Calculated properties

When Ca(OH)2 [P-3m1] is calculated with rev-vdW-DF2, the volume is 10.7 Å^3/atom. When it is measured, the volume is 10.97 Å³/atom (298 K, diffraction).
When FeB-type MnB [Pnma] is calculated with vdW-DF-cx, the volume is 8.2 Å^3/atom. When MnB (Pnma) is measured, the volume is 8.59 Å³/atom (300 K, diffraction).
We ran r²SCAN+rVV10 on Nb2CAs MAX phase [P63/mmc] and found that its volume is 14.3 Å^3/atom.
We ran rVV10 on siderite (FeCO3) [R-3c] and found that its volume is 9.9 Å^3/atom. As measured, it has a volume of 9.75 Å³/atom (diffraction).